First-principles data

AM05 predicts that trigonal TiCoNiSi6 (P3m1) (uniaxially strained by +2% along [1-100], zero transverse strain) has a strain energy of 3.894 meV/atom and a uniaxial normal stress (compression negative) of 4.543 GPa.
GFN1-xTB (tight binding) predicts that Al6PAs5 (Cm) has a softest optical mode frequency at q = 0 (negative if unstable) of 45.79 cm^-1.
DFT (PBEsol) gives rhombohedral In7P5As2 (R3m) (+2.4% strain applied along the [0001] axis) a strain energy of 4.653 meV/atom and a uniaxial normal stress (compression negative) of 2.410 GPa.
DFT-LDA predicts that orthorhombic ordered InTe0.5S0.5 (Ama2) has a cell parameter a of 6.707 Å, a cell length b of 11.36 Å, a unit-cell edge length c of 11.21 Å, a crystal density of 6.052 g/cc, an average distance from each atom to its closest neighbor of 2.752 Å and a minimum distance from In to its nearest neighbors of 2.479 Å.
SevenNet-0+D3(BJ) (machine-learned potential) gives InScO3 (R3m) a formation energy of -2.6 eV atom⁻¹.
r2SCAN meta-GGA predicts that monoclinic Al5BN3As3 (Cm) (at p = 3 GPa) (remark: doubtful) has a D(E) averaged from about 0.4 eV below to about 0.4 eV above E_F of 0.129 states/eV per atom.
MACE-MPA-0 (machine-learned potential) gives GaAl3O6 (R3) a cell volume per atom of 9 A^3/atom.
DFT-LDA predicts that NiAs-type CrSb (at p = 15 GPa) has a cell volume per atom of 17 A^3/atom. In experiments on CrSb (P63/mmc) at ambient pressure, the volume is 19.88 Å³/atom (diffraction).
MACE-MPA-0 (machine-learned potential) gives trigonal Ga2NAs (P3m1) (+2% strain applied along the [11-20] axis) a strain energy of 1.507 meV/atom and a uniaxial normal stress (compression negative) of 1.428 GPa.
rSCAN gives trigonal LuInGa2O6 (P-3m1) (remark: doubtful: it includes the strain energy of another functional's geometry) a formation energy of -2.5 eV atom⁻¹.
rev-vdW-DF2 gives monoclinic Sn2OH2 (C2/m) ((010) in-plane biaxial strain of -1.5%) (remark: doubtful: the gap is so narrow that the bands may be inverted) a conduction-band effective mass of 0.26 m_0.
DFT-LDA gives InBP2 (P-6m2) (remark: without LO-TO splitting) a highest optical phonon frequency at Γ of 539 cm^-1.
DFT (PBEsol) gives GeSi5N8 (Pm) a calculated smallest valence-to-conduction band gap at the same k-point of 4.148 eV.
DFT-LDA gives a sheet of Bi2Te2Se a cell parameter a of 4.218 Å, an average distance from each atom to its closest neighbor of 3.009 Å, an out-of-plane distance between the outermost atoms of 7.157 Å, a minimum distance from Se to its nearest neighbors of 3.044 Å and a longest Se bond length in the first coordination shell of 3.044 Å.
revPBE predicts that tetragonal BaSrTi2O6 (P4mm) (+0.8% strain applied along the [110] axis) has a conduction-band effective mass of 0.59 m_0.
PET-MAD-S 1.6 (machine-learned potential) predicts that trigonal ordered W0.5Mo0.5Al5 (P312) (uniaxially strained by +1% along [1-100], zero transverse strain) has a strain energy of 1.011 meV/atom and a uniaxial normal stress (compression negative) of 2.127 GPa.